Computed values

| Formula | Space group | Case | observed | Functional | Remark | Result |
|---|---|---|---|---|---|---|
| MgCd2Zn3O6 | Cm | +1.5% uniaxial strain along [001] | - | DFT-r2SCAN | - | computed direct band gap 0.899 eV |
| monoclinic ordered RbKSe1.5S1.5 | Cm | - | - | DFT-PBE | - | V/N 32 Å³/atom |
| HgZnC2O6 | R-3 | - | - | DFT-PBE | - | lattice parameter a 4.903 Å; cell parameter along the c axis 16.25 Å; ρ 5.685 g/cm^3; nearest-neighbor distance averaged over all atoms 1.495 Å |
| monoclinic MoTaN2 | C2/m | - | - | DFT-PBE | - | formation energy from the elements -0.7 eV/atom |
| orthorhombic Nb2HfCN2 | Imm2 | uniaxial strain ε = +1.2% along [010] | - | DFT-PBEsol | - | DOS near EF (about ±0.2 eV) 0.322 states/eV per atom; strain energy Es 2.994 meV atom⁻¹; σ (uniaxial, tension positive) 7.175 GPa |
| rhombohedral ordered SnSe0.5Te0.5 | R-3m | - | - | DFT-PBE | without LO-TO splitting | highest Γ-point phonon frequency 122 1/cm |
| trigonal NiCo2Nb3Si3 | P3m1 | - | - | DFT (LDA) | - | DOS near EF (about ±0.2 eV) 0.522 states/eV per atom |
| PbCdO2 | - | two-dimensional (2D) nanosheet, biaxially strained in plane by +2% | - | PBE+D3 | - | effective mass of electrons 0.74 m_0 |
| trigonal Sc3YIn4N8 | P3m1 | under biaxial strain of -3% in the (11-20) plane, other dimensions fixed | - | DFT-r2SCAN | - | nearest-neighbor distance averaged over all atoms 2.102 Å; shortest Y–neighbor distance in the first coordination shell 2.151 Å; longest Y–neighbour distance in the first coordination sphere 2.288 Å |
| BiSbIBr5 | - | two-dimensional (2D) nanosheet, biaxially strained in plane by +2.25% | - | HSE06@PBE | doubtful | ionisation energy 7.4 eV |
| SnMgS2 | - | two-dimensional (2D) nanosheet, uniaxial Δa/a0 = +1%, with a the shortest lattice vector | - | DFT (LDA) | doubtful | ionisation energy 6.2 eV |
| orthorhombic tridymite (SiO2) | C2221 | -1% uniaxial strain along [010] | unstrained SiO2 (C2221): volume = 15.08 Å³/atom (diffraction) | DFT (LDA) | - | V/N 13 Å³/atom |
| trigonal ordered Mg0.25Cd0.375Zn0.375O | P3m1 | +2.4% equibiaxial strain in (11-20) | - | DFT-PBEsol | - | V/N 14 Å³/atom |
| cubic ordered Hf0.75Ti0.25N | Pm-3m | under biaxial strain of +3% in the (001) plane, other dimensions fixed | - | SCAN | - | DOS near EF (about ±0.2 eV) 0.401 states/eV per atom |
| cubic sodium lanthanum titanate | Fm-3m | at 12 gigapascals | - | DFT-PBE | - | lattice parameter a 7.646 Å; ρ 5.255 g/cm^3; nearest-neighbor distance averaged over all atoms 2.070 Å; ⟨d⟩ from the Ti site to its 6 NNs 1.911 Å |
| monoclinic IrV2HfO8 | C2/m | - | - | DFT (LDA) | doubtful | V/N 10 Å³/atom |